Benchmark for LaNiSi (I41md)

Electron-phonon coupling. Calculations give 0.67 with linear response in PBEsol and 0.77 with r2SCAN meta-GGA. Experiment gives 0.48 (polycrystal, by McMillan's formula, from Tc and the calorimetric Debye temperature).

Lattice constant c. Calculations give 14.01 Å with DFT (PBE), 13.95 Å with r2SCAN meta-GGA, 13.8 Å with DFT (PBEsol) and 13.63 Å with DFT-LDA. Measurements give 14.066 Å (powder XRD) and 14.078 Å (powder XRD).

Superconducting temperature. Calculations give 6.1 K with r2SCAN, by Allen and Dynes formula, 3.5 K with anisotropic Eliashberg theory in PBEsol, 3.3 K with isotropic Eliashberg theory in PBEsol, 5.9 K with r2SCAN, by McMillan's formula and 5.3 K with r2SCAN meta-GGA. Measurements give 1.23 K and 1.25 K (by magnetic susceptibility, on a polycrystal).

Lattice constant a. Calculations give 4.192 Å with r2SCAN meta-GGA, 4.113 Å with DFT-LDA, 4.19 Å with DFT (PBE) and 4.142 Å with DFT (PBEsol). Experiment gives 4.178 Å (powder XRD).

Debye temperature. Calculations give 289 K with r2SCAN meta-GGA. Measurements give 229 K (polycrystal, calorimetric, γT + βT³ fit of the normal-state heat capacity) and 230 K (polycrystal, calorimetric, T³ term of the low-temperature heat capacity).

Band gap. Calculations give 0.00 eV with HSE06 hybrid DFT, 0.00 eV with DFT-LDA, 0.00 eV with rev-vdW-DF2, 0.00 eV with WC, 0.00 eV with DFT (PBEsol), 0.00 eV with PW91, 0.00 eV with r2SCAN+rVV10, 0.00 eV with DFT (PBE), 0.00 eV with MS1, 0.00 eV with RPBE, 0.00 eV with OFR2, 0.00 eV with PBEsol+DMFT, 0.00 eV with HISS and 0.00 eV with r2SCAN meta-GGA. Experiment gives 0 eV (a metal, no gap).